Simulation summary

TiPt2CoGe2 in P-6m2; DFT-LDA; volume 13.8 Å³ per atom
monoclinic MgAl2Se2Te2 in C2, #5; HSE03 (remark: doubtful); hole mass (harmonic mean over directions) 0.871 m_e
rhombohedral CaZnCdSO6 in R3, #146; r2SCAN meta-GGA; median energy of the optical transitions 10.26 eV
orthorhombic ordered In0.75Al0.125Ga0.125P in Amm2, #38; MACE-MPA-0 (machine-learned potential); formation energy -0.30 eV per atom
chalcopyrite CuBSe2 in I-42d, #122; DFT (PBEsol); hole mass (harmonic mean over directions) 0.333 m_e; median energy of the optical transitions 4.488 eV
hexagonal KLuO2 in P63/mmc, #194, external pressure of 20 GPa; r2SCAN meta-GGA; volume 13.2 Å³ per atom
monoclinic NbSI2 in C2, #5; DFT-LDA; formation energy -0.92 eV per atom
monoclinic Mn2CrTe6 in C2/m, #12; r²SCAN+rVV10; formation energy -0.41 eV per atom
monoclinic CoNiCu4Al4 in Cm, #8, uniaxial strain ε = -0.5% along [001]; r2SCAN meta-GGA; lattice constant a 11.58 Å; lattice constant b 4.012 Å; lattice constant c 6.635 Å; density 6.166 g/cm³; mean distance to the nearest neighbour 2.399 Å; shortest distance from Co to its first shell of neighbours 2.403 Å
rhombohedral In3Al4P4As3 in R3m, #160, external pressure of 6 GPa; r2SCAN meta-GGA; calculated band gap 0.74 eV
tetragonal KMnAs in P4/nmm, #129; rev-vdW-DF2 (remark: not the ground state); density 3.590 g/cm³; mean distance to the nearest neighbour 2.687 Å; lattice constant a 3.839 Å; lattice constant c 10.60 Å; mean distance from the K site to its 12 nearest neighbours 3.631 Å; vs experiment: a = 4.382 Å (powder, 14 K, neutron diffraction)
NaLiPb2S3 in Cm; PET-MAD-S 1.6 (machine-learned potential); bulk modulus 24 GPa